First-principles data

We ran HSE06 hybrid DFT on WO2Cl2 in Pmc21 (-3% biaxial strain in the (100) plane, other dimensions held) and found that its computed band gap is 2.53 eV. Experiment gives unstrained WO2Cl2 (Cc) a band gap of 2.8 eV (UV-vis diffuse reflectance).
We ran r2SCAN meta-GGA on In5Ni4Sn3 in #215 and found that its ρ_calc is 8.248 g/cm^3, its average distance from each atom to its closest neighbor is 2.658 Å, its cell parameter a is 6.167 Å, its average nearest-neighbor distance around Sn (CN = 4) is 2.658 Å and its average nearest-neighbor distance around In (CN = 4) is 2.678 Å.
When Zr3CN2 in P-62m is calculated with TM, the average DOS within approximately ±0.2 eV of the Fermi level is 0.654 states/eV per atom.
We ran r2SCAN+rVV10 on Se8Te3W in #166 (under an applied pressure of 2 GPa) and found that its V/N is 25.7 Å³/atom.
When L12 FePd3 in Pm-3m (+3% biaxial strain in the (110) plane) is calculated with WC, the total magnetic moment per atom is 1.07 μ_B/atom. Experimentally, unstrained FePd3 (Pm-3m) has a saturation moment per atom of 1.1 μB (magnetic induction).
When ordered CdBr0.75Cl1.25 in #6 is calculated with r2SCAN+D4, the formation enthalpy is -1.35 eV per atom.
We ran RPA@PBEsol on L21 Fe2GaMn in #225 (remark: not the ground state; doubtful: it includes the strain energy of another functional's geometry) and found that its formation enthalpy is -0.11 eV per atom.
When Li2CS3 in P21/m is calculated with r2SCAN+D3(BJ), the ρ_calc is 1.757 g/cm^3, the average distance from each atom to its closest neighbor is 1.930 Å, the cell parameter a is 3.970 Å, the unit-cell edge length b is 11.21 Å, the cell length c is 5.271 Å and the lattice angle β of the conventional cell is 100.3 deg.
We ran EAM (force field) on NiTiZr2 in #123 (remark: without LO-TO splitting) and found that its highest Γ-point phonon frequency is 247 cm-1.
When H2K2S in #139 is calculated with PET-OMAD-S (machine-learned potential), the G_VRH is 12.22 GPa, the E_Hill is 31.10 GPa, the C11 is 46.00 GPa, the C12 is 18.05 GPa, the C13 is 9.93 GPa and the C33 is 38.96 GPa.
We ran PET-OMat-S (machine-learned potential) on CdCsNaS2 in #119 and found that its C44 is 4.22 GPa, its ν (Hill average) is 0.290, its longitudinal wave velocity of the polycrystalline aggregate is 2.932 km s⁻¹, its vt (polycrystal) is 1.595 km s⁻¹ and its Debye temperature ΘD from the average sound velocity is 172.2 K.
When NiAs-type NbS ((10-10) in-plane biaxial strain of -3%) is calculated with DFT (PBEsol), the V/N is 14.7 Å³/atom. When unstrained NbS (P63/mmc) is measured, the volume is 15.42 Å³/atom (diffraction).
We ran HSE06 hybrid DFT on Cd3S3TeZn in #156 ((0001) in-plane biaxial strain of -1.5%) and found that its computed min. direct gap is 0.540 eV.
We ran HSE06 hybrid DFT on CoCu3 in C2/m and found that its total magnetic moment per atom is 0.50 μ_B/atom.
We ran PET-MAD-S 1.6 (machine-learned potential) on ordered SrSe0.75Te0.25 in #139 (remark: without LO-TO splitting) and found that its highest Γ-point phonon frequency is 164 cm-1.
When ordered In0.25Al0.75N in #160 ((0001) in-plane biaxial strain of +1.2%) is calculated with CHGNet 0.3.0 (machine-learned potential), the ΔE vs. the undeformed cell is 2.983 meV per atom and the average of the two in-plane principal stresses (tension taken as positive) is 3.378 GPa.
We ran PET-OMat-S+D3(BJ) (machine-learned potential) on BeMg2S3 in #9 (sheared by +1.5% between the [010] and [001] axes) and found that its ΔE vs. the undeformed cell is 0.481 meV per atom and its stress in shear is 0.529 GPa.
When CaCd2Zn2Te5 in R3m (-1.5% uniaxial strain along [0001]) is calculated with RS-DDH, the computed min. direct gap is 1.642 eV.
We ran PET-OMAD-S (machine-learned potential) on AgAuSe6Sr2Y2 in #38 and found that its formation enthalpy is -1.51 eV per atom.
When Cd2MgTe4Zn in #38 is calculated with DFT-LDA, the V/N is 31.4 Å³/atom.
When PtAg3 in Pm-3m (at 4 GPa) is calculated with HSE06 hybrid DFT, the V/N is 16.3 Å³/atom.
When Al4NP2Sb in P3m1 is calculated with r2SCAN meta-GGA, the average DOS within approximately ±0.2 eV of the Fermi level is 0.088 states/eV per atom.
When NbRu5 in #65 is calculated with DFT (PBEsol), the Debye temperature ΘD from the average sound velocity is 482.8 K.
We ran MACE-MPA-0 (machine-learned potential) on Re2S2SeTe in #44 and found that its formation enthalpy is -0.45 eV per atom.